We ran HISS on trigonal CoPdNi4 (space group P3m1, No. 156) (uniaxial strain ε = +1.2% along [11-20]) (remark: doubtful: the cell isn't fully relaxed) and found that its mean atomic volume is 12.7 Å^3/atom. When V6WMo (space group Amm2) is calculated with DFT (r2SCAN), the calculated energy band gap is 0.00 eV. When Mg4ZnS3Se2 (space group R3m) (+1% biaxial strain in the (0001) plane, other dimensions held) is calculated with DFT (r2SCAN), the low-frequency dielectric constant is 7.1. When cubic Sc2ZnIn (space group Fm-3m, No. 225) is calculated with hybrid DFT (HSE06) (remark: without LO-TO splitting), the highest Γ-point phonon frequency is 213 cm^-1. We ran PBEsol on HSE06 bands+SOC on GaN (gallium mononitride) and found that its directionally averaged electron mobility at 300 K is 1764 cm²/Vs, its basal-plane component of the electron mobility tensor at 300 K is 1815 cm²/Vs, its μe,∥c (300 K) is 1663 cm²/Vs, its electron mobility along the stress direction at 300 K is 1815 cm²/Vs, its mean transverse electron mobility (⊥ to the loading axis, 300 K) is 1739 cm²/Vs and its direction-averaged hole drift mobility at 300 K is 62.24 cm²/Vs. Experiment gives it an electron mobility of 900 cm²/(V s) (2H), an electron mobility of 900 cm²/(V s) (2H, 1e+16 carriers per cm³, 300 K, n-type, donor doping 1e16 cm-3), an electron mobility of 1250 cm²/(V s) (wurtzite) and a hole mobility of 30 cm²/(V s) (wurtzite, 300 K). When tetragonal ScGeS (space group P4/nmm, No. 129) is calculated with hybrid DFT (HSE06) (remark: without LO-TO splitting), the highest Γ-point phonon frequency is 294 cm^-1. When CuAu-ordered CuInTe2 (space group P-4m2) is calculated with PET-MAD-S 1.6 (machine-learned potential), the Tr(κL)/3 at 300 K is 9.759 W/(m K), the phonon thermal conductivity perpendicular to the c-axis at 300 K is 10.37 W/(m K), the c-axis lattice thermal conductivity at 300 K is 8.540 W/(m K) and the average lattice thermal conductivity of the isotopically pure crystal at 300 K is 9.918 W/(m K). In experiments on CuInTe2 (I-42d), the thermal conductivity is 5.5 W/(m K) (polycrystal, 300 K). In experiments on CuInTe2 (chalcopyrite, I-42d), the thermal conductivity is 4.9 W/(m K) (300 K). When full-Heusler CrFe2Ga is calculated with PBEsol+DMFT, the maximum long-time d-shell magnetic moment in the paramagnetic phase is 1.231 μB, the maximum instantaneous local moment of a d shell is 2.318 μB and the effective mass enhancement is 2.274. We ran PET-MAD-S 1.6 (machine-learned potential) on Ta2Ir (space group I4/mmm) (remark: without LO-TO splitting) and found that its highest Γ-point phonon frequency is 205 cm^-1. When monoclinic Zn2SeS (space group Cm, No. 8) is calculated with PET-OMat-S (machine-learned potential), the mean atomic volume is 21.9 Å^3/atom. When cubic ZrTiZn4 (space group F-43m, No. 216) (+2.25% biaxial strain parallel to (001)) is calculated with DFT (r2SCAN), the average DOS within approximately ±0.2 eV of the Fermi level is 0.387 states/eV per atom, the spin polarization around the Fermi energy is 11.11 %, the largest single-site spin moment (m_max) is 1.512 μB, the strain energy Es is 10.72 meV/atom and the average in-plane stress (σxx + σyy)/2 (tensile > 0) is 4.674 GPa. We ran DFT (PBEsol) on tetragonal MgAg2SiTe4 (space group I-4, No. 82) and found that its C13 is 40.37 GPa, its C33 is 57.55 GPa, its C44 is 18.74 GPa, its VRH Poisson's ratio is 0.361, its polycrystalline P-wave velocity is 3.488 km/s and its polycrystalline transverse sound velocity is 1.629 km/s. We ran DFT (r2SCAN) on rhombohedral NaLuP2O6 (space group R3, No. 146) and found that its low-frequency dielectric constant is 8.7. When tetragonal WIr2Ni (space group P4/mmm, No. 123) is calculated with PET-OMat-S (machine-learned potential), the B0 is 298 GPa. When Sc4P3Se (space group Pm-3m) (on the lattice of Sc4As3Se) is calculated with HSE12s, the calculated energy band gap is 0.00 eV. When ZrIrAgAl (space group F-43m) is calculated with hybrid DFT (HSE06), the E_f is -0.60 eV per atom. When hexagonal TaRh5 (space group P-62m, No. 189) is calculated with PET-MAD-S 1.6 (machine-learned potential), the E_f is -0.36 eV per atom. When trigonal ZnHgTe2 (space group P3m1, No. 156) (-1.5% biaxial strain parallel to (11-20)) is calculated with SevenNet-l3i5 (machine-learned potential), the mean atomic volume is 32.7 Å^3/atom. When orthorhombic CaCdCu4O6 (space group Pmm2, No. 25) is calculated with MACE-MPA-0 (machine-learned potential), the polycrystalline transverse sound velocity is 2.159 km/s and the elastic-constant Debye temperature TD is 309.5 K. When rhombohedral Ga5PSb4 (space group R3m, No. 160) is calculated with PET-OMat-S (machine-learned potential), the E_f is -0.15 eV per atom. We ran RPA@r²SCAN on hexagonal VP (vanadium monophosphide) (space group P-6m2, No. 187) and found that its E_f is -0.82 eV per atom. In the lab, VP (P63/mmc) shows a formation enthalpy of -1.322 eV/atom (298 K, relative to red phosphorus). We ran DFT (PBEsol) on Sn3CSi2 (space group Imm2) and found that its average DOS within approximately ±0.2 eV of the Fermi level is 0.281 states/eV per atom. When Au3Cu2Ag (space group C2/m) is calculated with AM05 (remark: doubtful: it includes the strain energy of another functional's geometry), the E_f is -0.03 eV per atom. We ran SevenNet-0+D3(BJ) (machine-learned potential) on tetragonal LiBS2 (lithium metathioborate) (space group I-42d, No. 122) and found that its E_f is -0.93 eV per atom. We ran DFT (r2SCAN) on NiPdAu2In8 (space group I4/mmm) and found that its wavenumber of the lowest-lying optical phonon at the Brillouin zone centre (negative if imaginary) is 61.17 cm^-1. When tetragonal Ir2CuZn (space group P4mm, No. 99) (uniaxial [100] strain of +1.5%, laterally clamped) is calculated with MACE-MPA-0 (machine-learned potential), the wavenumber of the lowest-lying optical phonon at the Brillouin zone centre (negative if imaginary) is 101.7 cm^-1. We ran hybrid DFT (HSE06) on tetragonal SrSiAs2 (space group I-42d, No. 122) and found that its calculated energy band gap is 1.45 eV. When ε-iron monosilicide (space group P2_13, No. 198) is calculated with DFT (r2SCAN), the calculated density is 6.524 g cm⁻³, the mean nearest-neighbour distance is 2.257 Å, the lattice parameter a is 4.405 Å and the shortest distance between iron and a neighbouring atom is 2.257 Å. When it is measured, the density is 6.17 g/cm³ and a = 4.486 Å (B20 cubic chiral, single crystal, 300 K, single-crystal X-ray diffraction). When LaFBrI (space group R3m) is calculated with BEEF-vdW, the calculated Eg^dir is 2.470 eV. When tetragonal Mo3RhPt2 (space group P4/mmm, No. 123) is calculated with DFT (PBEsol), the ρ0λ within the basal plane is 7.474 10⁻¹⁶ Ω m², the product of resistivity and electron mean free path along the c direction is 14.79 10⁻¹⁶ Ω m², the VRH Poisson's ratio is 0.268, the polycrystalline P-wave velocity is 5.958 km/s, the polycrystalline transverse sound velocity is 3.352 km/s and the elastic-constant Debye temperature TD is 453.5 K. We ran HSE12s on orthorhombic TaVPt6 (space group Cmmm, No. 65) (+2.4% biaxial strain parallel to (001)) and found that its average DOS within approximately ±0.2 eV of the Fermi level is 0.440 states/eV per atom, its spin polarization around the Fermi energy is 14.79 %, its largest single-site spin moment (m_max) is 1.924 μB, its strain energy Es is 56.78 meV/atom and its average in-plane stress (σxx + σyy)/2 (tensile > 0) is 10.66 GPa. We ran PET-OMat-S+D3(BJ) (machine-learned potential) on orthorhombic LaScInN3 (space group Imm2, No. 44) (remark: doubtful: it relaxed to a cell whose proportions differ from the given one's by over 8%) and found that its wavenumber of the lowest-lying optical phonon at the Brillouin zone centre (negative if imaginary) is 99.68 cm^-1.